Crystal; Symmetry; System; Functional; Remark; Result; experimental value
galena (lead sulfide); Fm-3m; initial symmetry R3m; PET-MAD-S 1.6 (machine-learned potential); -; "isotropic shear modulus μ (Hill approximation) 27.44 GPa; isotropic Young's modulus in the Voigt–Reuss–Hill (VRH) scheme 70.87 GPa; elastic stiffness constant C11 130.9 GPa; elastic stiffness constant C12 19.44 GPa; elastic stiffness constant C44 16.35 GPa; relative energy (rocksalt phase = 0) -0.90 meV/atom"; shear modulus 32.6 GPa (galena), Young's modulus 70.2 GPa (300 K, ultrasonic pulse-echo), C11 127 GPa (galena, single crystal, 298 K), C12 29.8 GPa (cubic), C44 24.8 GPa (galena, single crystal, 298 K)
FePtNi; P3m1; -1.5% biaxial strain in (0001), no Poisson relaxation; PBE; -; "mean nearest-neighbour (NN) spacing 2.524 Å; minimum first-shell distance around Pt 2.633 Å; d_max from Pt to its first coordination shell 2.690 Å"; -
Sr2AgO6I; Fm-3m; -; PBEsol; -; "theoretical density 5.970 g/cm³; mean nearest-neighbour (NN) spacing 2.140 Å; lattice parameter along the a axis 8.257 Å; ⟨d⟩ from the Sr site to its 12 NNs 2.924 Å"; -
HfZrTi2Si4; Pm; -; SevenNet-l3i5 (machine-learned potential); -; atomic volume 16.3 Å3/atom; -
ZrGeSi2O8; I-4; +1.5% biaxial strain in (001), no Poisson relaxation; PBEsol; -; "mean nearest-neighbour (NN) spacing 1.736 Å; minimum first-shell distance around Ge 1.950 Å; d_max from Ge to its first coordination shell 1.950 Å"; -
CdHgZr2S6; R32; -; PBEsol; doubtful; orientationally averaged effective hole mass (harmonic average) 0.842 m₀; -
Pt6GeSb; I4mm; -; PBEsol; -; electronic DOS in a window of about ±0.2 eV centered on the Fermi energy 0.692 states/eV per atom; -
Nb2CN; R-3m; (10-10) biaxial strain, ε = +2%; PBEsol; -; "electronic DOS in a window of about ±0.2 eV centered on the Fermi energy 0.320 states/eV per atom; mean carrier speed at the Fermi energy 7.059 10⁵ m/s; strain energy per atom 15.25 meV/atom; ⟨σ_∥⟩ (tension positive) 11.18 GPa"; -
Ge3Si; R3m; +1.2% shear deformation between [0001] and [11-20]; PET-OMat-S (machine-learned potential); -; min. optical phonon freq. at Γ (imag. as negative) 66.08 cm^-1; -
Pb3HfZr2O9; Cmmm; -; PBE; -; calculated energy gap 2.40 eV; -
Ta2Hf2CN3; P-6m2; -; PET-OMAD-S (machine-learned potential); -; formation energy -1.31 eV atom⁻¹; -
α-Zn3P2; P42/nmc; -3% biaxial strain in the (100) plane; PET-OMat-S (machine-learned potential); -; atomic volume 18.1 Å3/atom; unstrained Zn3P2 (P42/nmc): volume 18.59 Å³/atom (diffraction)
PbZnTe2; P63mc; -; r²SCAN+rVV10; without LO-TO splitting; highest Γ-point phonon frequency 189 cm^-1; -
Pb2Si3C4Ge; P3m1; (0001) biaxial strain, ε = -0.75%; rev-vdW-DF2; -; atomic volume 14.9 Å3/atom; -
NbC (niobium carbide); P-6m2; -; PBE; -; compression modulus 269 GPa; NbC (Fm-3m): bulk modulus 307 GPa (initial value from lattice parameter compression, shock-based marker pressure scale, high-pressure X-ray diffraction)
diamond-cubic Ge; Fd-3m; at 1.5 GPa; PET-OMAD-S (machine-learned potential); -; atomic volume 22.3 Å3/atom; Ge (Fd-3m) at ambient pressure: volume 22.63 Å³/atom (298 K, diffraction)
LiMgPt4; P-6; +3.6% biaxial strain in (0001), no Poisson relaxation; PBEsol; -; "mean nearest-neighbour (NN) spacing 2.789 Å; minimum first-shell distance around Mg 2.806 Å; d_max from Mg to its first coordination shell 2.835 Å"; -
WMo7N8; Cm; (010) biaxial strain, ε = -3%; r2SCAN; -; "d_max from Mo to its first coordination shell 2.222 Å; strain perpendicular to the (010) plane 3.213 %"; -
CsHg4As3; P4/mmm; -; LDA; doubtful: it includes the strain energy of another functional's geometry; formation energy -0.03 eV atom⁻¹; -
cubic SrTiO3; Pm-3m; -4.5% biaxial strain in the (111) plane, other dimensions held; GLLB-SC; -; calculated smallest direct gap 4.234 eV; unstrained SrTiO3 (cubic perovskite, Pm-3m): smallest direct gap 3.75 eV
InGaN2; Pmc2_1; -1.5% uniaxial deformation along [010]; PET-MAD-S 1.6 (machine-learned potential); -; min. optical phonon freq. at Γ (imag. as negative) 94.04 cm^-1; -
Hf2GeO6; P-3m1; -; r2SCAN; -; formation energy -2.80 eV atom⁻¹; -
Y4Al4Ge3Si; Amm2; -; LDA; -; atomic volume 19.0 Å3/atom; -
In2SeS; P-6m2; (0001) biaxial strain, ε = +1%; PBE0@PBE; -; calculated energy gap 1.74 eV; -